| Formula | Space group | Functional | Remark | E_f [eV per atom] | experiment |
|---|---|---|---|---|---|
| CaAg6Ga2 | P4/mmm | r2SCAN+SOC | - | -0.17 | - |
| PtRhNi | P3m1 | AM05 | doubtful: it includes the strain energy of another functional's geometry | 0.08 | - |
| FeCoPb | P6_3/mmc | PBEsol | - | 0.47 | - |
| VCrCl4I2 | C2/m | HSE06 | not the ground state; doubtful: it includes the strain energy of another functional's geometry | -1.29 | - |
| Mg3RhO6 | R-3 | r2SCAN | doubtful: a missing or small moment may come from starting with too little spin, or none | -1.96 | - |
| Sc4AsSb2Bi | P2/m | PBEsol | - | -0.99 | - |
| Ca2ScSbO6 | Fm-3m | PBEsol | - | -2.64 | - |
| AuMnZrS4 | Imma | PET-OMat-S (machine-learned potential) | - | -0.83 | - |
| Ba4PtLi | C2/m | PBEsol | - | -0.24 | - |
| Y5P | R-3m | optPBE-vdW | - | -0.48 | - |
| WTi5ZrN7 | R3m | r2SCAN-L | doubtful: it includes the strain energy of another functional's geometry | -1.57 | - |
| C2H4N2O2 | P2_1/c | r2SCAN+D3(BJ) | - | -0.47 | formation enthalpy = -331 kJ/mol (from enthalpy of combustion) |